Ba2V4Te3O18 (C2/c): theory against experiment

Volume: calculated: r2SCAN+D3 14.87 Å³/atom; HSEsol 14.85 Å³/atom; r2SCAN+D4 14.95 Å³/atom; rVV10 15.31 Å³/atom; DFT-r2SCAN 15.3 Å³/atom; vdW-DF2 16.51 Å³/atom; vdW-DF-cx 14.79 Å³/atom; DFT (LDA) 14.04 Å³/atom; MS2 15.25 Å³/atom; DFT-PBEsol 14.93 Å³/atom; LAK 15.59 Å³/atom; DFT-HSE06 15.69 Å³/atom; AM05 15.46 Å³/atom; PBE0 15.66 Å³/atom | measured: 15.09 Å³/atom (293 K, diffraction)